DFT results

At the HSE level, SrSi$_2$B$_2$O$_8$ (P$\bar{1}$, #2) shows a calculated energy gap of 8.25 eV.
According to HSE, La2MoO6 (I-42m) has a calculated energy gap of 5.01 eV. In experiments on it, the band gap is 3.65 eV (powder, absorption edge from reflection spectrum).
At the evGW0 level, In$_2$ZrSe$_3$ (indium zirconium selenide) (P2$_1$/m, #11) shows a calculated energy gap of 0.62 eV.
According to HSE, Mg$_2$GaSbN$_4$ (Pmn2$_1$, #31) has a calculated energy gap of 2.68 eV.
According to r2SCAN+rVV10, Cr3TeI7 (P3m1) has a calculated energy gap of 0.86 eV.
At the HSE level, Bi$_2$TeO$_6$ (Cmce, #64) shows a calculated energy gap of 2.91 eV.
According to HSE, KCu$_3$Te$_2$ (potassium copper telluride) (C2/m, #12) has a calculated energy gap of 1.36 eV.
At the G0W0 with spin-orbit coupling level, Hg$_4$BeSe$_5$ (mercury beryllium selenide) (I$\bar{4}$, #82) shows a calculated energy gap of 0.43 eV.
At the HSE level, Rb$_3$Y(BO$_3$)$_2$ (Pnnm, #58) shows a calculated energy gap of 4.75 eV.
At the HSE level, LaLu$_{15}$Zr$_{16}$O$_{56}$ (lanthanum lutetium zirconium oxide) (C2, #5) shows a calculated energy gap of 5.75 eV.
According to G0W0 with spin-orbit coupling, Hf$_3$SnO$_8$ (hafnium tin oxide) (I$\bar{4}$2m, #121) has a calculated energy gap of 5.89 eV.
According to HSE, K3CdB5O10 (P21/c) has a calculated energy gap of 5.67 eV.
According to r²SCAN, La$_2$Ni$_4$ZnSi$_3$ (lanthanum nickel zinc silicide) (P$\bar{4}$m2, #115) has a calculated energy gap of 0.00 eV.
According to PBE0, Ho2Ti2O7 (Fd-3m) (remark: 4f levels left out) has a calculated energy gap of 5.29 eV.
At the HSE level, SrGa$_2$Br$_6$ (strontium gallium bromide) (R3, #146) shows a calculated energy gap of 4.22 eV.
According to HSE, Bi6WO12 (R-3) has a calculated energy gap of 3.41 eV.
According to HSE, Cu$_2$GeS$_3$ (Imm2, #44) has a calculated energy gap of 0.65 eV. Experimentally, Cu2GeS3 (Cc) has a band gap of 1.59 eV (exciton photoluminescence).
At the HSE06+D3 level, BaGa$_2$SiS$_6$ (P1, #1) shows a calculated energy gap of 3.64 eV. In the lab, BaGa2SiS6 (trigonal, R3) shows a band gap of 3.75 eV.
At the HSE level, Ti(CO3)2 (Pa-3) shows a calculated energy gap of 3.83 eV.
According to r²SCAN, RbNb6S8 (P-3) has a calculated energy gap of 0.00 eV.
At the G0W0 with spin-orbit coupling level, MgHfN$_2$ (magnesium hafnium nitride) (I4$_1$/amd, #141) shows a calculated energy gap of 1.86 eV.
At the HSE level, Sr$_2$Ta$_2$O$_7$ (strontium tantalum oxide) (Cmcm, #63) shows a calculated energy gap of 4.43 eV. When it is measured, the band gap is 4.5 eV.
At the HSE level, zircon-type GdVO$_4$ shows a calculated energy gap of 4.52 eV.
At the HSE level, Ag$_2$ZnAlF$_7$ (silver zinc aluminum fluoride) (Imma, #74) shows a calculated energy gap of 3.87 eV.
At the an optimally tuned hybrid level, O'-form P$_2$O$_5$ shows a calculated energy gap of 9.71 eV. Experiment gives P2O5 (amorphous) an optical gap of 8.6 eV (UV absorption edge).
According to HSE, Ag$_2$MgGeTe$_4$ (I$\bar{4}$, #82) has a calculated energy gap of 1.08 eV.
At the r²SCAN level, Nb16O24F (P-1) (no spin) shows a calculated energy gap of 0.00 eV.
According to r²SCAN, CdAlAsTe (R3m, #160) has a calculated energy gap of 0.82 eV.
According to r²SCAN, Rh2Al5 (P63/mmc) has a calculated energy gap of 0.00 eV.
At the DD-r2SCANH with spin-orbit coupling level, In$_2$GeSe (I$\bar{4}$2d, #122) shows a calculated energy gap of 0.44 eV.
At the r²SCAN level, intermetallic MgNiAl$_4$ (Pmma, #51) shows a calculated energy gap of 0.00 eV.
At the r2SCANh level, InGa$_7$Nb$_8$O$_{32}$ (indium gallium niobium oxide) (Cm, #8) shows a calculated energy gap of 4.84 eV.